Calculated properties

We ran revPBE on ZnGePAs in R3m, #160 (remark: doubtful: it includes the strain energy of another functional's geometry) and found that its formation energy is -0.08 eV/atom.

We ran DFT (PBE) on the Ga3Al2As5(11-20) surface in R3m, #160 (6.1 Å thick film) and found that its ionization energy is 5.14 eV.

When Zr3TiN4 in P4/mmm, #123 is calculated with r2SCAN meta-GGA, the lattice constant a is 3.198 Å and the lattice constant c is 9.025 Å.

When a neutral Si vacancy (site 6 of 8) in Hf3ZrTi4Si8 in Pm (32-atom cell, from the pure elements) is calculated with PET-MAD-S 1.6 (machine-learned potential), the formation energy is 2.22 eV.

When the In2PAs(11-20) surface in P3m1, #156 (8.4 Å thick film) is calculated with optB88-vdW, the calculated band gap is 1.16 eV.

When the SnSiO4(010) surface in Pc, #7 (16.0 Å thick film) is calculated with DFT (PBEsol), the surface energy is 0.73 J/m2.

When Co6Fe4NiPt in Fmm2, #42 is calculated with SevenNet-l3i5 (machine-learned potential), the formation energy is -0.09 eV/atom.

When neutral interstitial copper in monoclinic hafnium dioxide (supercell of 24 atoms, under oxygen-rich conditions) is calculated with MACE-MPA-0+D3(BJ) (machine-learned potential), the formation energy is 3.51 eV.

When a neutral sulfur-on-aluminum antisite in GaAlS3 in P-1, #2 (periodic cell with 30 atoms) is calculated with DFT (PBE), the mean outward shift of the defect site's first shell of neighbours is 0.102 Å and the largest shift of a host atom is 0.347 Å.

When Si11C in Cm, #8 is calculated with r2SCAN meta-GGA, the lattice constant a is 13.85 Å, the lattice constant b is 3.699 Å and the lattice constant c is 8.899 Å.

When B2 PdMn is calculated with DFT (PBEsol), the volume is 14.5 Å³/atom. As measured, PdMn (Pm-3m) has a volume of 15.63 Å³/atom (diffraction).

When LaSbTe in P4/nmm, #129 is calculated with PET-OMAD-S (machine-learned potential), the volume is 31.0 Å³/atom.

When the half-Heusler yttrium platinum antimonide(110) surface (6.9 Å thick film) is calculated with r2SCAN meta-GGA (remark: doubtful), the work function is 3.67 eV.

When the (010) surface of HfVO4 in Cmmm (10.0 Å film) is calculated with revPBE (remark: doubtful: it includes the strain energy of another functional's geometry), the surface energy is 0.52 J/m2.

When anhydrous sodium sulfate-V is calculated with r2SCAN+D3(BJ)-ATM (remark: doubtful: it includes the strain energy of another functional's geometry), the formation energy is -2.02 eV/atom. Measurements on it find a formation enthalpy of -1384.5 kJ/mol (298 K).

When tin incorporated on the gallium sublattice in Ga2S2Te in I4_1md, #109 (1 in every 12 substituted) is calculated with DFT (PBEsol), the net spin moment of the cell is 1 μB and the largest spin moment on one atom is 0.179 μB.